Computed values

* yttrium oxide (Y2O3) (P6_3/mmc): BLYP ΔHf -3.83 eV atom⁻¹ [expt.: Y2O3 (cubic, Ia-3): formation enthalpy -1905 kJ/mol (thermochemical tables)]
* Zr2TeSe (Imma): DFT-LDA (remark: doubtful: it includes the strain energy of another functional's geometry) ΔHf -1.07 eV atom⁻¹